Calculations on the (1 1 0) facet of MgTiAuAg (F4̄3m) (11.4-Å-thick slab) with HSE06 yield a D(E) averaged from about 0.2 eV below to about 0.2 eV above E_F of 0.392 states/eV per atom. Calculations on SnPbHgO₂Cl₂ (Cm) with r2SCAN yield a volume of 22.0 Å³ per atom. With r2SCAN, we obtain for a Cu_Pd center (site 2 of 2) in Na₂Pd₃O₄ (Immm) (1 out of 12) a calculated largest energy gap near the Fermi level of 0.379 eV and a calculated occupied-unoccupied gap of 0.379 eV. With HSE06, we obtain for the (0 0 1) facet of HfVO₄ (Pmmm) (10.0-Å-thick slab) a maximum atom-resolved spin moment of 0.890 μ_B. With r²SCAN+D3(BJ), we obtain for a Sn_Nb center in Ba₂LaNbO₆ (C2/m) (16.7% Sn substitution) a net spin magnetization integrated over the cell of 1 μ_B and a maximum atom-resolved spin moment of 0.082 μ_B. With rev-vdW-DF2, we obtain for a Sn_Ta center (16-fold site) in Ta₃Nb₃Co₇ (R3m) (1 out of 12) (remark: doubtful: it includes the strain energy of another functional's geometry) a ΔE_sub of 1.01 eV. With PET-OMAD-S (machine-learned potential), we obtain for BaCuZn₂ (R3̄m) a VRH shear modulus G of 18.21 GPa, a Hill-averaged Young's modulus of 48.33 GPa, a second-order elastic constant C11 of 106.2 GPa, a second-order elastic constant C12 of 43.46 GPa, a second-order elastic constant C13 of 17.18 GPa and a second-order elastic constant C33 of 69.44 GPa. Calculations on Sr₄Cu₄SOSe₂F₄ (I4mm) with SCAN+rVV10 (remark: doubtful: it includes the strain energy of another functional's geometry) yield an E_form of -2.26 eV per atom. Calculations on FeRh₂Pt (I4̄m2) with SevenNet-0 (machine-learned potential) (remark: without LO-TO splitting) yield a top zone-centre optical mode of 196 cm⁻¹. With N12-SX, we obtain for a N_As⁰ center (site 1 of 2) in InGa₂N₂As (P3m1) (supercell size: 48 atoms) a calculated occupied-unoccupied gap of 0.000 eV. Calculations on the (1 0 0) facet of Zr₄NbN₄ (I4/m) (7.1-Å-thick slab) with r²SCAN+D3(BJ)+SOC yield a D(E) averaged from about 0.2 eV below to about 0.2 eV above E_F of 0.373 states/eV per atom. With MACE-MPA-0 (machine-learned potential), we obtain for Ca₂Pd₂Ga (C2/c) an E_form of -0.78 eV per atom. Calculations on SrMnIrP₂ (I4̄m2) with PBEsol+DMFT yield a highest long-lived on-site d-electron moment in the paramagnetic (PM) phase of 0.613 μ_B, a largest instantaneous d-shell magnetic moment of 2.025 μ_B and a mass enhancement m*/m of 1.482. With PBEsol, we obtain for Zr₂Ti₂PdAu (I4̄m2) a polycrystalline longitudinal elastic wave velocity v_l of 4.667 km/s, a polycrystalline shear wave velocity of 2.153 km/s and a Debye temperature Θ_D from the average sound velocity of 274.9 K. With HSE06, we obtain for a slab model of the (110) surface of ordered Cd₀.₅Zn₀.₅S (thickness ≈ 10 Å, indexed as {21-30} in the underlying hexagonal cell, O substituted for the outermost S) a calculated band gap of 3.05 eV. With r2SCAN, we obtain for the (1 0 0) facet of CuAsSe (Pnma) (17.4-Å-thick slab) a D(E) averaged from about 0.2 eV below to about 0.2 eV above E_F of 0.082 states/eV per atom. Calculations on a Cuᵢ⁰ center in CsAgO (I4/mmm) (supercell size: 36 atoms) with r²SCAN+rVV10 yield a net spin magnetization integrated over the cell of 1 μ_B and a maximum atom-resolved spin moment of 0.185 μ_B. Calculations on the (1 0 0) facet of Rb₂CdF₂Cl₂ (I4/mmm) (9.1-Å-thick slab) with HSE06 yield a γ_surf of 0.24 J m⁻². With HSE03, we obtain for Fe₂Au₄Pd₃ (C2/m) a D(E) averaged from about 0.4 eV below to about 0.4 eV above E_F of 0.331 states/eV per atom, a spin polarization near the Fermi level of -20.18 % and a maximum atom-resolved spin moment of 3.645 μ_B. In the lab, Pb2SiO4 (phase not stated) shows a formation enthalpy of -1.937 eV/atom (298 K). Calculations on lead orthosilicate (Pb₂SiO₄) (Pnma) with r2SCAN yield an E_form of -2.07 eV per atom. In experiments on Ag2HgI4 (I-4), the band gap is 2.45 eV (nanostructure, diffuse reflectance). Calculations on silver mercury iodide (Ag₂HgI₄) (I4̄2m) with GW (G₀W₀@PBE) yield a calculated E_g^dir of 2.446 eV. Calculations on a neutral Cd vacancy in CdHgSe2 (I-42d) (32-atom cell) with HSE06 yield a calculated largest energy gap near the Fermi level of 0.815 eV and a calculated occupied-unoccupied gap of 0.000 eV. With r2SCAN, we obtain for a Zr_Hf center in K₂HfPoO₆ (Fm3̄m) (1 out of 4) a calculated largest energy gap near the Fermi level of 2.250 eV and a calculated occupied-unoccupied gap of 1.071 eV. Calculations on the (0 0 1) facet of TaNiGe (Pnma) (7.1-Å-thick slab) with MACE-MPA-0 (machine-learned potential) yield a γ_surf of 2.24 J m⁻². With HSE06, we obtain for a Mgᵢ⁰ center in MgNiF₅ (C2/c) (supercell size: 28 atoms) (remark: not the ground state; doubtful) a calculated largest energy gap near the Fermi level of 1.597 eV. Calculations on a two-dimensional structure of W₄MoS₇Se₃ (Cm) (thickness 1 layer) with r²SCAN+D3(BJ) (remark: doubtful) yield an ionization potential (IP) of 5.83 eV. With r2SCAN, we obtain for the (101) surface of Ru4PdSi5 (P4/mmm) (11.4 Å film) a D(E) averaged from about 0.2 eV below to about 0.2 eV above E_F of 0.295 states/eV per atom. Calculations on a (010) film of Sr3Al2Ge2 (about 7 Å thick, with Ga for the outermost Al) with PBEsol yield a ⟨d_NN⟩ of 2.833 angstrom, a height difference Δz between the highest and lowest atoms of 5.168 angstrom and a distance from a substituent to the closest unsubstituted atom of the slab of 2.483 angstrom. With LDA, we obtain for a slab model of the (001) surface of TiPt₄ (thickness t ≈ 14 Å (ordered-cell indices), Ni substitution at the outermost Pt sites) a calculated band gap of 0.00 eV. With r2SCAN, we obtain for Co₈NiPt₂ (Cm) an average distance between Ni and its 12 nearest neighbours of 2.513 angstrom and an average distance between Pt and its 12 nearest neighbours of 2.570 angstrom. Calculations on K₃Ag₃Os₃I₂Cl₁₆ (P1) (pair in the close arrangement) with HSE06 yield a calculated largest energy gap near the Fermi level of 1.464 eV, a calculated occupied-unoccupied gap of 1.215 eV, a net spin magnetization integrated over the cell of 6 μ_B and a maximum atom-resolved spin moment of 1.353 μ_B. Calculations on a Sn_Al center (next to 6 Al and 6 Ga) in ordered Ga₀.₄Al₀.₆ (R3̄m) (1 out of 21) with r²SCAN+SOC yield a D(E) averaged from about 0.4 eV below to about 0.4 eV above E_F of 0.355 states/eV per atom.